Computed values

When Al2 Cr1 Mn1 [P4/mmm] is calculated with LDA, the calculated band gap is 0.00 eV.

When Ca2MnS3 [P-3m1] is calculated with r²SCAN (remark: not the ground state), the elastic Debye temperature is 434.3 K.

We ran rev-vdW-DF2 on Br2 Ge1 I1 [C2/m] (remark: doubtful) and found that its mean electron effective mass is 1.05 electron masses.

We ran r²SCAN on InSc2Al4N7 [R3m] and found that its mean electron effective mass is 0.42 electron masses.

We ran BEEF-vdW on Mo2 W7 [P3̄m1] and found that its calculated band gap is 0.00 eV.

When Li1 S1 [P6₃/mmc] (+4.5% equibiaxial strain in (0001)) is calculated with HSE06, the calculated smallest direct gap is 2.594 eV, the hole mass (harmonic mean over directions) is 0.867 m_e, the energy relative to the unstrained cell is 19.09 meV/atom and the mean in-plane stress, positive in tension is 3.884 GPa.

We ran rVV10 on C₇H₆Cl₄N₂O₂ [Cc] (at p = 8 GPa) and found that its volume is 10.2 Å³ per atom. As measured, C7H6Cl4N2O2 (Cc) at ambient pressure has a volume of 13.28 Å³/atom (295 K, diffraction).

We ran PBEsol on Co2 Mg3 Y2 [C2/m] (+1.5% equibiaxial strain in (010)) and found that its calculated band gap is 0.00 eV.

When Hf5 Pb1 Se8 [C2/m] is calculated with LDA, the density of states within about 0.4 eV of the Fermi level is 0.460 states/eV per atom.

When Pb2 Sb4 Si1 Sn1 [I4̄] is calculated with r²SCAN, the volume is 28.3 Å³ per atom.

We ran r2SCAN+D3(BJ) on C₈H₁₈As₂O₄ [C2/m] (remark: doubtful) and found that its hole mass (harmonic mean over directions) is 4.075 m_e.

We ran WC on TaFe6In [P4/mmm] and found that its calculated band gap is 0.00 eV.

When B1 Sb1 [P4₂/mnm] (under +2.4% shear between [110] and [001]) is calculated with PBEsol, the mean electron effective mass is 0.36 electron masses.

We ran PBEsol+D3(BJ) on Ag2 Ca2 Ga1 Sn3 [Cm] (at p = 0.5 GPa) and found that its calculated band gap is 0.00 eV.

We ran MACE-MPA-0+D3(BJ) (machine-learned potential) on S2As2O9 [P21/c] (at 1.5 GPa) and found that its lowest optical phonon at the zone centre (negative if imaginary) is 34.65 cm⁻¹.

When Zn4InAlO7 [P63/mmc] is calculated with r²SCAN, the volume is 11.5 Å³ per atom.